DFT results

Within hybrid DFT (HSE06), palmierite-type Ba3Nb2O8 is found to have a theoretical band gap of 6.17 eV.
Pb4ZnSeTe4 [R3m] was studied in DFT-PBEsol, where its enthalpy of formation equals -0.33 eV atom⁻¹.
Ti3Pd5 [P4/mmm, no. 123] (uniaxial strain ∥ [100]: +1.2%) was studied in PET-OMat-S (machine-learned potential), where its mean atomic volume equals 15.7 Å3/atom.
In2Pt [I4/mcm, no. 140] was studied in SevenNet-0 (machine-learned potential), where its enthalpy of formation equals -0.42 eV atom⁻¹.
AgAlGeS4 [P1, no. 1] was studied in DFT-PBEsol (remark: doubtful: it relaxed to a cell whose proportions differ from the given one's by over 8%), where its mean atomic volume equals 21.8 Å3/atom.
ordered TiI2.5Br0.5 [Cm, no. 8] was studied in DFT (r2SCAN), where its theoretical band gap equals 0.45 eV.
SrZn7O8 [P3m1, no. 156] was studied in MS0, where its theoretical band gap equals 1.27 eV.
SrZnSi2O6 [R-3, no. 148] was studied in r²SCAN+D3(BJ)-ATM, where its ε(0) equals 9.3.
CClN [Pmmn, no. 59] (under an applied pressure of 1.5 GPa) was studied in HSE06+D3, where its mean atomic volume equals 18.4 Å3/atom. As measured, CClN (Pmmn) at ambient pressure has a volume of 21.63 Å³/atom (diffraction).
pyrite-type SiO2 was studied in AM05, where its Poisson's ratio from the Hill-averaged bulk and shear moduli equals 0.219, its speed of sound (longitudinal, polycrystalline) equals 11.85 km/s, its isotropic aggregate VS equals 7.110 km/s and its θD from the mean sound velocity equals 1205 K. Experimentally, SiO2 (amorphous) has a Poisson's ratio of 0.17, a longitudinal speed of sound of 5.95 km/s (isotropic glass) and a transverse speed of sound of 3.76 km/s. Experimentally, SiO2 (hexagonal) has a Debye temperature of 602 K (from elastic constants).
LiInGa4Se8 [P-42m] was studied in DFT (r2SCAN), where its enthalpy of formation equals -0.79 eV atom⁻¹.
Zn2Al2N2SO [Pm, no. 6] was studied in DFT-PBEsol, where its ρ_calc equals 4.215 g/cm^3, its mean nearest-neighbour (NN) spacing equals 1.933 Å, its a-axis lattice constant equals 5.466 Å, its b-axis lattice constant equals 3.239 Å, its lattice parameter c equals 5.806 Å and its β angle of the conventional unit cell equals 91.96 deg.
Within HISS, C6H10S2 [P21/c, no. 14] ((001) in-plane biaxial strain of +1.5%, no out-of-plane cell relaxation) is found to have a theoretical band gap of 5.39 eV.
Mn3Fe2Ni [P3m1, no. 156] was studied in DFT (r2SCAN), where its electronic density of states near the Fermi level (within about 0.2 eV) equals 0.850 states/eV per atom, its DOS spin polarization near EF equals -62.58 %, its Hill-averaged shear modulus GH equals 38.83 GPa, its Hill Young's modulus EH equals 103.4 GPa, its single-crystal elastic constant C11 equals 203.1 GPa and its single-crystal elastic constant C12 equals 59.72 GPa.
W6PtNi [P4/mmm, no. 123] was studied in DFT (LDA), where its electronic density of states near the Fermi level (within about 0.2 eV) equals 0.803 states/eV per atom.
Fe5Ni6Sn [C2/m, no. 12] was studied in MACE-MPA-0 (machine-learned potential), where its mean atomic volume equals 12.0 Å3/atom.